Q: What does HSE06 give for Zn₄SSe₃ (Pmmm, #47) (remark: without LO-TO splitting)?
A: The top zone-centre optical mode is 221 1/cm.

Task: estimate the vdW-DF-cx result for Ba₂PdPtH₈ (C2/m, #12) (remark: without LO-TO splitting).
Answer: top zone-centre optical mode 2062 1/cm

Task: estimate the HSE06 result for Ta₄RhAu₃ (I4/mmm, #139) (remark: without LO-TO splitting).
Answer: top zone-centre optical mode 198 1/cm

Task: estimate the MACE-MPA-0 (machine-learned potential) result for NaAgS (Cmme, #67) (remark: without LO-TO splitting).
Answer: top zone-centre optical mode 316 1/cm

Task: estimate the rVV10 result for CCl₂F₂ (CFC-12) (Fdd2, #43) (under 1.5 GPa pressure) (remark: without LO-TO splitting).
Answer: top zone-centre optical mode 1027 1/cm

Q: What does PBEsol give for Pb₄SnSTe₄ (R3m, #160) (remark: without LO-TO splitting)?
A: The top zone-centre optical mode is 182 1/cm.

Q: What does PET-MAD-S 1.6 (machine-learned potential) give for BaZnGa₃ (I4̄m2, #119) (remark: without LO-TO splitting)?
A: The top zone-centre optical mode is 179 1/cm.

Q: What does optB86b-vdW give for 1T-HfSe2 (P-3m1) (remark: without LO-TO splitting)?
A: The top zone-centre optical mode is 216 1/cm.

Task: estimate the N12 result for Na₂Be₂PAs (P6̄m2, #187) (remark: without LO-TO splitting).
Answer: top zone-centre optical mode 643 1/cm

Task: estimate the PBEsol result for chalcopyrite CdSiSb₂ (remark: without LO-TO splitting).
Answer: top zone-centre optical mode 332 1/cm

Q: What does PBEsol give for VTiCN (R3m, #160) (under 2.5 GPa pressure) (remark: without LO-TO splitting)?
A: The top zone-centre optical mode is 723 1/cm.

Task: estimate the MACE-MPA-0+D3(BJ) (machine-learned potential) result for Cu₃AgCl₄ (I4̄2m, #121) (+1.6% biaxial strain in (001), no Poisson relaxation) (remark: without LO-TO splitting).
Answer: top zone-centre optical mode 222 1/cm

Q: What does optB88-vdW give for CsAlSi (P-6m2) (remark: without LO-TO splitting)?
A: The top zone-centre optical mode is 420 1/cm.

Task: estimate the r2SCAN result for In₅P₂As₃ (Cm, #8) (under 3 GPa pressure) (remark: without LO-TO splitting).
Answer: top zone-centre optical mode 338 1/cm

Task: estimate the r2SCAN result for KIrS₂ (P3̄m1, #164) (at the lattice parameters of KIrSe₂) (remark: without LO-TO splitting).
Answer: top zone-centre optical mode 306 1/cm

Q: What does r2SCAN give for Ga₅BN₆ (P3m1, #156) (remark: without LO-TO splitting)?
A: The top zone-centre optical mode is 1132 1/cm.

Task: estimate the HSE06 result for HfV₂SiC₄ (P3m1, #156) (remark: without LO-TO splitting).
Answer: top zone-centre optical mode 727 1/cm

Q: What does EAM (force field) give for WPt5 (P-62m) (remark: without LO-TO splitting)?
A: The top zone-centre optical mode is 148 1/cm.

Q: What does PBEsol give for Sr₂Co₃Ge (R3̄m, #166) (remark: without LO-TO splitting)?
A: The top zone-centre optical mode is 194 1/cm.

Task: estimate the PBEsol result for NiAu₂Zn₃ (P4/mmm, #123) (remark: without LO-TO splitting).
Answer: top zone-centre optical mode 217 1/cm

Task: estimate the rigid-ion Morse (force field) result for wurtzite ZnO (P63mc) (remark: without LO-TO splitting).
Answer: top zone-centre optical mode 658 1/cm
In experiments on ZnO (P63mc), the highest zone-centre phonon is 552 cm⁻¹ (the silent B1 mode, at 10 K, by inelastic neutron scattering, on a single crystal).

Task: estimate the HISS result for kesterite Ag₂ZnSiS₄ (uniaxial strain ∥ [110]: +1.6%, transverse dimensions constant) (remark: without LO-TO splitting).
Answer: top zone-centre optical mode 517 1/cm

Q: What does r2SCAN give for Li₂HgSiSSe₃ (Cm, #8) (remark: without LO-TO splitting)?
A: The top zone-centre optical mode is 497 1/cm.

Task: estimate the PET-OMAD-S (machine-learned potential) result for TiTa₄ (R3̄m, #166) ((0001) in-plane biaxial strain of -1.2%) (remark: without LO-TO splitting).
Answer: top zone-centre optical mode 198 1/cm